- AsP in P-3m1, at 6 GPa: rVV10 cell volume per atom 20 Å³ per atom
- Rb2ZrCl6 in P-3m1: DFT-PBEsol lowest q = 0 optical phonon frequency ν$_{opt}$ (minus sign if imaginary) 21.85 cm^-1, average electronic part of the relative permittivity 3.148, n$_{∞}$ (orientational average) 1.774, extraordinary minus ordinary refractive index -0.028
- rutile-type zirconia: DFT-HSE06 cell volume per atom 13 Å³ per atom; vs experimental value: ZrO2 (P21/c): volume = 11.70 Å³/atom (diffraction)
- cubic InAu$_{2}$Pd in F$\bar{4}$3m: DFT-r2SCAN computed VBM–CBM gap 0.0 eV
- As2CaCdRb2 in P-4m2: DFT-PBEsol (remark: doubtful) static dielectric constant 13
- hexagonal SiSn in P6$_{3}$mc, (0001)-plane biaxial strain: +2%, cell clamped out of plane: GFN1-xTB (tight binding) strain energy 9.606 meV atom⁻¹, average in-plane stress (tensile positive) 2.708 GPa
- tetragonal InNiPd in P4/nmm: SevenNet-l3i5 (machine-learned potential) formation enthalpy -0.2 eV atom⁻¹
- rhombohedral BiSb$_{3}$Te$_{6}$ in R3m: SCAN0 computed VBM–CBM gap 1.0 eV; vs experimental value: BiSb3Te6 (alloy, R-3m): band gap = 0.17 eV (FTIR absorption edge)